Calculated properties

Task: estimate the vdW-DF-cx result for rutile chromium dioxide [P4₂/mnm].
Answer: formation energy -2.02 eV/atom
Experimentally, it has a formation enthalpy of -582 kJ/mol (298 K).

Q: What does HSEsol give for HgTe [F-43m]?
A: The volume is 34.0 Å³/atom.
In the lab, HgTe (F-43m) shows a volume of 33.70 Å³/atom (diffraction).

Q: What does r2SCANh give for monoclinic copper(II) fluoride?
A: The spin moment of Cu is 0.80 μB.
In the lab, it shows an ordered moment of 0.75 μB (monoclinic distorted rutile, for Cu, neutron powder diffraction).

Task: estimate the PBE0 result for rock-salt potassium bromide (remark: without LO-TO splitting).
Answer: highest zone-center phonon 105 cm-1
In the lab, KBr (Fm-3m) shows a highest zone-centre phonon of 115 cm⁻¹ (film, far-infrared transmission).